Simulation summary

## Pb2SnS2Se [I4/mmm, No. 139], biaxially strained by +1.5% in the (001) plane
PET-OMat-S (machine-learned potential) results
volume: 28 Å³/atom

## rock salt ScSb [Fm-3m, No. 225]
DFT-LDA results
volume: 24 Å³/atom
lab value: volume 24.87 Å³/atom (diffraction)

## ZrMo [Pm-3m]
PET-OMat-S (machine-learned potential) results
volume: 19 Å³/atom

## ScSe [P6_3/mmc, No. 194]
optB88-vdW results
volume: 21 Å³/atom
lab value: ScSe (Fm-3m): volume 20.09 Å³/atom (diffraction)